Fe2Ni3Cu [P4/mmm], +1.5% biaxial strain in the (110) plane; GGA-PBEsol; strain normal to the (110) plane: -2.003 %
NbV₂TiO₈ [P2/m, #10], at 2.5 GPa; LAK; calculated band gap: 0.0 eV
B2 lithium bromide; GGA-PBEsol; volume: 21 Å³ per atom; vs expt.: LiBr (Fm-3m): volume 20.81 Å³/atom (diffraction)
antimony(V) chloride [P2₁/c, #14], at 4 GPa; vdW-DF-cx; hole mass (harmonic mean over directions): 2.080 m_e
RhAuRb₂F₆ [Fm3̄m, #225], on the lattice of Rb2AgRhF6; r²SCAN (remark: doubtful); hole mass (harmonic mean over directions): 0.841 m_e
yttrium disilicide [Fm3̄m, #225]; r²SCAN; density: 3.347 g/cm³; mean distance to the nearest neighbour: 2.859 Å; lattice constant a: 6.603 Å; shortest distance from Y to another atom: 2.859 Å; vs expt.: YSi2 (orthorhombic, Imma): density 4.501 g/cm³ (X-ray)
Hf4AuGeC2 [P-6m2], -3% biaxial strain in the (0001) plane; GGA-PBEsol; density of states within about 0.2 eV of the Fermi level: 0.486 states/eV per atom; energy relative to the unstrained cell: 29.39 meV/atom; mean in-plane stress, positive in tension: -9.989 GPa
C₂H₆Hg₂O₆S₂ [C2/c, #15], at 4.5 GPa; HSEsol+SOC; calculated smallest direct gap: 4.212 eV
Ag₂BaSiSe₂Te₂ [Fmm2, #42], +2% uniaxial strain along [001]; r²SCAN; calculated band gap: 0.9 eV
Sn₂AuNi₃Sb [Cm, #8]; MACE-MPA-0 (machine-learned potential); bulk modulus: 95 GPa
NbCo4Pt [F-43m]; r²SCAN (remark: doubtful); shear modulus (Hill average): 84.12 GPa; Young's modulus (Hill average): 224.3 GPa; elastic constant C11: 330.2 GPa; elastic constant C12: 171.3 GPa; elastic constant C44: 87.40 GPa; Poisson's ratio (Hill average): 0.333
C₉H₁₁ClN₂O [P1̄, #2], at 1 GPa; rVV10 (remark: doubtful); electron effective mass: 4.91 electron masses
In₂CuNaSe₄ [Aem2, #39]; SevenNet-0+D3(BJ) (machine-learned potential); formation energy: -0.5 eV per atom
KO3Br [P21/m]; GGA-PBEsol; lowest optical phonon at the zone centre (negative if imaginary): 46.89 cm⁻¹; mean electronic relative permittivity: 2.605; long-wavelength refractive index (mean over directions): 1.614; vs expt.: KO3Br (trigonal, R3m): refractive index 1.599 (at 589 nm, along c)
Ca3Ag2Sn2As4 [P-3m1], on the lattice of Ca3Ag2Sn2P4; rev-vdW-DF2; density of states within about 0.4 eV of the Fermi level: 0.181 states/eV per atom
Co2Ag3Al3 [P4/mmm]; GGA-PBEsol; lattice constant a: 3.017 Å; lattice constant c: 12.31 Å; density: 7.740 g/cm³; mean distance to the nearest neighbour: 2.543 Å; shortest distance from Al to its first shell of neighbours: 2.391 Å; longest distance from Al to its first shell of neighbours: 3.299 Å
NiNb₇ [I4/mmm, #139]; MACE-MPA-0 (machine-learned potential); volume: 17 Å³ per atom
Ti₂MoC [Cmcm, #63]; r²SCAN; density: 6.424 g/cm³; mean distance to the nearest neighbour: 2.238 Å; lattice constant a: 3.036 Å; lattice constant b: 10.09 Å; lattice constant c: 6.873 Å; mean distance from the Ti site to its 2 nearest neighbours: 2.305 Å
ScRb₂SbSe₄ [P2/m, #10]; HSE; volume: 29 Å³ per atom
caesium lead bromide [P4/mbm, #127], -1.2% biaxial strain in the (001) plane; BEEF-vdW; calculated smallest direct gap: 1.968 eV
ZrHfBa₂F₁₂ [C222, #21]; r²SCAN; calculated smallest direct gap: 7.205 eV
Zn₂Cr₄CS [P3̄m1, #164]; r²SCAN (remark: not the ground state; doubtful: it relaxed to a cell whose proportions differ from the given one's by over 8%); density of states within about 0.2 eV of the Fermi level: 0.551 states/eV per atom; spin polarisation near the Fermi level: 17.32 %; shear modulus (Hill average): 65.21 GPa; Young's modulus (Hill average): 158.0 GPa; elastic constant C11: 179.1 GPa; elastic constant C12: 55.10 GPa
C6H11NS5 [P1]; r2SCAN+D3(BJ); formation energy: -0.1 eV per atom
NiGe₂SeTe₂ [I4/mmm, #139]; GGA-PBEsol (remark: not the ground state; doubtful); formation energy: 0.0 eV per atom
NbMoS₄ [Pmmn, #59]; mBEEF (remark: doubtful: it includes the strain energy of another functional's geometry); formation energy: -0.9 eV per atom
nickel cobalt sulphide [Fd3̄m, #227], -1% biaxial strain in the (001) plane; PET-MAD-S 1.6 (machine-learned potential); energy relative to the unstrained cell: 2.009 meV/atom; mean in-plane stress, positive in tension: -2.329 GPa
SiGe [P4̄m2, #115], +1% biaxial strain in the (100) plane; Tersoff (force field); energy relative to the unstrained cell: 2.453 meV/atom; mean in-plane stress, positive in tension: 1.820 GPa
Ca2ZnO3 [P-3m1]; GGA-PBEsol; static dielectric constant: 22
RhZrAs [P4/nmm, #129]; OFR2; formation energy: -0.5 eV per atom
cadmium tin diphosphide [P4̄m2, #115]; r²SCAN; lattice constant a: 4.115 Å; lattice constant c: 6.016 Å; density: 4.777 g/cm³; mean distance to the nearest neighbour: 2.544 Å; vs expt.: CdSnP2 (chalcopyrite, I-42d): density 4.853 g/cm³ (X-ray)
Nb₄Ti₂ZrHfGe₄ [Amm2, #38]; r²SCAN; volume: 18 Å³ per atom
ZnMg₄Se₅ [R3m, #160]; GGA-PBEsol; lattice constant a: 4.150 Å; lattice constant c: 51.03 Å; density: 3.649 g/cm³; mean distance to the nearest neighbour: 2.528 Å